NbGaPb₂O₆ [P4/mmm] (ε_biax = -0.5% in the (100) plane) was studied in PBEsol, where its V/N equals 12.4 A^3/atom.
In the lab, TiFe2O4 (Fd-3m) shows a volume of 11.14 Å³/atom (diffraction). Within PET-OMat-S (machine-learned potential), spinel TiFe₂O₄ [Fd3̄m] is found to have a V/N of 11.5 A^3/atom.
Within PET-OMat-S (machine-learned potential), AlScP₂ [P3m1] (at a pressure of 4 GPa) is found to have a V/N of 22.3 A^3/atom.
Within PET-MAD-S 1.6 (machine-learned potential), Sn₈Pd₃Au₅ [P3̄m1] (ε_biax = -0.75% in the (0001) plane) is found to have a V/N of 21.6 A^3/atom.
GeSi3O8 [P321] (P321 order with 50% unlike pairs) was studied in PBEsol, where its V/N equals 16.3 A^3/atom.
In experiments on GaP (F-43m), the volume is 20.24 Å³/atom (diffraction). GaP was studied in PBE, where its V/N equals 21.3 A^3/atom.
GaScSe₂Te [R3m] was studied in PBE+D3(BJ), where its V/N equals 23.8 A^3/atom.
In experiments on unstrained ZnSiO3 (C2/c), the volume is 11.05 Å³/atom (diffraction). Within rigid-ion Morse (force field), ZnSiO3 [Imm2] (+2.4% biaxial strain in the (100) plane) is found to have a V/N of 9.4 A^3/atom.